Simulation summary

Sc<sub>2</sub>Sn<sub>3</sub>I<sub>8</sub>Br<sub>4</sub> (C2/m) by HSE06 hybrid DFT -> theoretical least direct gap 2.12 eV
TcO<sub>2</sub> (Pbcn) by r2SCAN meta-GGA -> volume 10.3 Å³/atom
Th3MnSb4N2 (P4/nmm) by r2SCAN meta-GGA -> formation energy -1.21 eV/atom
TlMnF<sub>4</sub> (C2/c) by r²SCAN+U+rVV10 -> formation energy -2.57 eV/atom
ZnI2 (P63mc) by r²SCAN+D4 -> magnetic moment 0.00 μB/atom
Rb<sub>2</sub>S (Pnma) by HSE06 hybrid DFT -> theoretical band gap 3.12 eV
Ge3O4F4 (P2/m) by r2SCAN meta-GGA -> magnetic moment 0.00 μB/atom
Ni<sub>2</sub>MnSe<sub>4</sub> (C2/m) by r²SCAN+rVV10 -> magnetic moment 0.29 μB/atom
SmRh<sub>3</sub> (R-3m) by DFT (PBE) -> density 10.69 g/cm³, energy above competing phases 5 meV/atom, states at Fermi level 1.04 per eV per atom
NaBiCl<sub>4</sub> (I4<sub>1</sub>/a) by r²SCAN+rVV10 -> volume 25.4 Å³/atom
P4S6 (P21/m) by HSE06 hybrid DFT -> theoretical band gap 2.87 eV
LuSiF<sub>7</sub> (P2<sub>1</sub>) by HSE06 hybrid DFT -> theoretical least direct gap 10.14 eV
Ba<sub>2</sub>PdO<sub>2</sub>F<sub>2</sub> (I4/mmm) by r2SCAN meta-GGA -> density 6.18 g/cm³, energy above competing phases 57 meV/atom, cohesive energy 5.00 eV/atom
KSr<sub>2</sub>Cl<sub>5</sub> (I4/mcm) by r²SCAN+rVV10 -> magnetic moment 0.00 μB/atom
MgSiH<sub>2</sub>F<sub>8</sub> (P-1) by r²SCAN+rVV10 -> density 2.72 g/cm³, energy above competing phases 31 meV/atom, cohesive energy 4.50 eV/atom
schreibersite (Fe<sub>2</sub>NiP) by DFT (PBE) -> largest atomic moment 2.26 μB, magnetisation 1.11 T, size of the spin polarisation at Fermi level 30 %, lead of parallel spins over the best other order 25 meV per magnetic atom
MnVI4 (Imma) by r²SCAN+rVV10 -> formation energy -0.83 eV/atom
AgTe3 (Im-3m) by r2SCAN meta-GGA -> volume 28.6 Å³/atom [experiment: AgTe3 (R3m): volume = 28.44 Å³/atom (diffraction)]
ZrTe3 (P21/m) by vdW-DF-cx -> density 6.94 g/cm³, energy above competing phases -33 meV/atom, states at Fermi level 0.31 per eV per atom [experiment: density = 6970 kg/m³]
BeHfN2 (P3m1) by DD-r²SCANH with spin-orbit coupling -> theoretical band gap 3.35 eV
La<sub>4</sub>Pb<sub>5</sub> (C2/m) by r2SCAN meta-GGA -> density 8.83 g/cm³, energy above competing phases 6 meV/atom, cohesive energy 4.07 eV/atom, states at Fermi level 0.57 per eV per atom
AcCuSn (P-6m2) by r2SCAN meta-GGA -> bulk modulus 66 GPa
Rb3Y3Te2S4 (P-3m1) by r²SCAN+rVV10 -> magnetic moment 0.00 μB/atom
InBr (Cmcm) by r2SCAN meta-GGA -> theoretical least direct gap 1.64 eV [experiment: smallest direct gap = 2.33 eV (2 K, polarised reflection)]